{"compound": "Si4Ge3Sn", "space_group": "Pmm2", "system": "+4.5% biaxial strain in the (010) plane, other dimensions held", "method": "SevenNet-l3i5 (machine-learned potential)", "remark": "without LO-TO splitting", "highest-frequency Γ mode without LO–TO splitting [cm⁻¹]": 314}
{"compound": "SrLi2O2", "space_group": "I41/amd", "method": "vdW-DF3-opt1", "calculated energy gap [eV]": 3.2}
{"compound": "monoclinic Pb5 Se6 Zn1", "space_group": "C2/m, #12", "method": "vdW-DF2", "remark": "doubtful", "CBM effective mass [m₀]": 0.19}
{"compound": "rhombohedral Mo1 S3 Se3 Sn2", "space_group": "R3, #146", "method": "r2SCAN+rVV10", "mass density [g/cc]": 5.182, "mean NN distance [Å]": 2.507, "lattice parameter a [Å]": 6.530, "c-axis length [Å]": 17.35, "average nearest-neighbor distance at the 6-coordinate Mo site [Å]": 2.487}
{"compound": "tetragonal bismuth tantalate", "space_group": "I41/amd, #141", "method": "DSH", "calculated energy gap [eV]": 4.8, "measured": "BiTaO4 (phase not stated): band gap 2.7 eV"}
{"compound": "monoclinic Co4 Fe1 Si1", "space_group": "C2/m, #12", "method": "GGA-PBEsol", "magnetic moment [μB/atom]": 1.3}
{"compound": "Na2MnSnS4", "space_group": "I-4", "method": "HSE", "magnetic moment [μB/atom]": 0.0}
{"compound": "tetragonal tantalum phosphide", "space_group": "I41md, #109", "system": "-0.8% uniaxial strain along [110]", "method": "HSE", "calculated energy gap [eV]": 0.0, "measured": "unstrained TaP (I41md): band gap 0 eV (metallic, no gap)"}
{"compound": "trigonal Hf2 S2 Se8 Sn3", "space_group": "P3m1, #156", "system": "+1.5% biaxial strain in the (0001) plane", "method": "rev-vdW-DF2", "energy relative to the unstrained structure [meV/atom]": 4.261, "half-trace of the in-plane stress tensor (compression negative) [GPa]": 1.806}
{"compound": "rhombohedral tantalum diselenide", "space_group": "R-3m, #166", "system": "+0.8% uniaxial strain along [1-100]", "method": "r2SCAN+D3(BJ)", "c-axis length [Å]": 19.19, "mass density [g/cc]": 8.324, "mean NN distance [Å]": 2.592, "minimum first-shell coordination distance d_min of Ta [Å]": 2.592, "maximum distance from Ta to its first-shell neighbors [Å]": 2.596, "mean transverse strain ε_trans [%]": -0.133, "measured": "unstrained TaSe2 (3R, R-3m): a = 3.428, c = 19.1 Å (phase reported at Ta excess x 0.03-0.25); unstrained TaSe2 (CdCl2 type, R-3m): density 8.593 g/cm³ (powder, X-ray density)"}
{"compound": "monoclinic Ga1 Hg2 Na1 S1 Se3", "space_group": "Cm, #8", "method": "r²SCAN", "volume per atom [A^3/atom]": 27}
{"compound": "hexagonal Ag1 C2 Li1", "space_group": "P-6m2, #187", "method": "PBEsol+D3(BJ)", "volume per atom [A^3/atom]": 15}
{"compound": "orthorhombic Co3 Ni3 Ta1 W1", "space_group": "Amm2, #38", "method": "HSE", "average DOS within approximately ±0.2 eV of the Fermi level [states/eV per atom]": 0.200, "VRH shear modulus G [GPa]": 128.7, "isotropic Young's modulus in the Voigt–Reuss–Hill (VRH) scheme [GPa]": 335.0, "Voigt-Reuss-Hill Poisson ratio ν_VRH": 0.301, "polycrystalline longitudinal sound velocity [km/s]": 5.891, "transverse sound velocity vt of the polycrystalline aggregate [km/s]": 3.143}
{"compound": "rhombohedral As2 K4 Li1 Rb1", "space_group": "R-3m, #166", "method": "HSE", "calculated Eg^dir [eV]": 1.227}
{"compound": "monoclinic P1 Sn1 Te2 Y4", "space_group": "P2/m, #10", "system": "P2/m order with 46% unlike pairs", "method": "r²SCAN", "volume per atom [A^3/atom]": 28}
{"compound": "monoclinic S1 Se7 Sn3 Ti1", "space_group": "Pm, #6", "method": "r2SCAN+D3(BJ)", "average DOS within approximately ±0.4 eV of the Fermi level [states/eV per atom]": 0.243}
{"compound": "orthorhombic Ag2 Co3 Mo3", "space_group": "Pmm2, #25", "method": "r²SCAN", "magnetic moment [μB/atom]": 0.7}
{"compound": "WRu3", "space_group": "Imm2", "method": "GAM", "average DOS within approximately ±0.2 eV of the Fermi level [states/eV per atom]": 0.848, "Fermi-surface average of vF [10⁵ m/s]": 4.400}
{"compound": "Rh", "space_group": "Fm-3m", "system": "+1.2% uniaxial strain along [111]", "method": "MEAM (force field)", "energy relative to the unstrained structure [meV/atom]": 2.839, "uniaxial stress (tension positive) [GPa]": 5.498}
{"compound": "NbW3S4Se4", "space_group": "P-6m2", "system": "-2% biaxial strain in the (0001) plane", "method": "HSE06+D3(BJ)", "calculated energy gap [eV]": 0.0}
{"compound": "cubic As1 Cs2 F6 Rb1", "space_group": "Fm-3m, #225", "method": "N12-SX", "calculated Eg^dir [eV]": 5.999}
{"compound": "monoclinic Mn2 Ti1 V6", "space_group": "C2/m, #12", "method": "rVV10", "average DOS within approximately ±0.2 eV of the Fermi level [states/eV per atom]": 1.016}
{"compound": "orthorhombic Ag1 Ni3", "space_group": "Pmm2, #25", "method": "SevenNet-l3i5 (machine-learned potential)", "remark": "without LO-TO splitting", "highest-frequency Γ mode without LO–TO splitting [cm⁻¹]": 255}
{"compound": "cubic Ni1 O6 Sr2 U1", "space_group": "Fm-3m, #225", "method": "HSE", "calculated energy gap [eV]": 3.2}
{"compound": "PbCd2SSe2", "space_group": "Cm", "system": "on the lattice of HgCd2SSe2", "method": "SCAN", "directional harmonic mean hole mass ⟨1/mh*⟩⁻¹ [m₀]": 0.893}
{"compound": "tetragonal Cu1 In4 La2 Pd3", "space_group": "P-4m2, #115", "method": "rMS-RPBEl", "remark": "doubtful: it includes the strain energy of another functional's geometry", "formation energy [eV/atom]": -0.6}
{"compound": "rhombohedral ordered Mg0.5Cd0.5Cl", "space_group": "R-3m, #166", "method": "vdW-DF-C09", "formation energy [eV/atom]": -1.5}
{"compound": "tetragonal Cr1 Pt5", "space_group": "P4/mmm, #123", "method": "GGA-PBEsol", "lowest Γ-point phonon frequency excluding acoustic modes (imaginary reported as negative) [cm⁻¹]": 52.80}
{"compound": "hexagonal ordered AlTe0.5Se0.5", "space_group": "P63mc, #186", "method": "PET-MAD-S 1.6+D3(BJ) (machine-learned potential)", "compression modulus [GPa]": 26}
{"compound": "InB4P2As3", "space_group": "Imm2", "method": "r²SCAN", "formation energy [eV/atom]": 0.0}
{"compound": "thortveitite-type scandium pyrogermanate", "method": "GGA-PBEsol", "lowest photon energy hν with α ≥ 10 μm⁻¹ [eV]": 4.805, "power reflection coefficient at 589 nm [%]": 11.71, "refractive index at a wavelength of 589 nm": 2.040, "589 nm extinction coefficient": 0.000, "refractive index at a wavelength of 193 nm": 2.365, "193 nm extinction coefficient": 1.081, "measured": "refractive index 1.847"}
{"compound": "orthorhombic Al6 Cu1 Pt3 Ti2", "space_group": "Cmmm, #65", "method": "AM05", "remark": "doubtful: it includes the strain energy of another functional's geometry", "formation energy [eV/atom]": -0.7}